Calculated properties

mBEEF gives TiCo2Pt in No. 123 (-2.25% biaxial strain parallel to (001), zero out-of-plane strain) (remark: doubtful) a calculated band gap of 0.00 eV. DFT (r2SCAN) predicts that MnFe2 in No. 63 (+2.4% biaxial strain parallel to (100), zero out-of-plane strain) has a density of states within about 0.2 eV of the Fermi level of 1.226 states/eV per atom, an energy relative to the unstrained cell of 26.29 meV/atom and a mean in-plane stress, positive in tension of 16.34 GPa. DFT (r2SCAN) gives Y6Zn3AlGa2 in No. 71 a lowest optical phonon at the zone centre (negative if imaginary) of 55.47 cm⁻¹. DFT-PBEsol predicts that WIrCu in No. 129 (in the RuIrCu lattice) has a phonon-limited resistivity at 300 K of 11.5 μΩ cm. MACE-MPA-0 (machine-learned potential) predicts that Ta4CN3 in No. 25 has a shear modulus (Hill average) of 149.0 GPa, a Young's modulus (Hill average) of 393.6 GPa, a Poisson's ratio (Hill average) of 0.321, a longitudinal speed of sound in a polycrystal of 6.213 km/s, a transverse speed of sound in a polycrystal of 3.191 km/s and an elastic Debye temperature of 478.0 K. DFT-PBEsol predicts that La2NiGaC in P4/mmm has a calculated band gap of 0.00 eV. DD-r2SCANH predicts that NaMgTeI in No. 156 has a calculated smallest direct gap of 4.330 eV. LAK predicts that tetragonal palladium monoxide (+1% [001] uniaxial strain) has a volume of 13.3 Å³/atom. As measured, unstrained PdO (P42/mmc) has a volume of 12.23 Å³/atom (diffraction). PBEsol+SOC predicts that GdFe2 in No. 227 (remark: not the ground state) has a density of states within about 0.2 eV of the Fermi level of 1.162 states/eV per atom, a largest spin moment on one atom of 6.587 μB and a largest orbital moment on one atom, in size of 0.036 μB. DFT (r2SCAN) predicts that NaAgLiSb in No. 186 (remark: without LO-TO splitting) has a top optical phonon of 328 cm-1. r2SCAN+D3(BJ) predicts that Hg3As2I2 in No. 12 (1 GPa) has a lowest optical phonon at the zone centre (negative if imaginary) of 27.56 cm⁻¹. DFT (r2SCAN) predicts that Hf2TlN in No. 194 (remark: without LO-TO splitting) has a top optical phonon of 523 cm-1.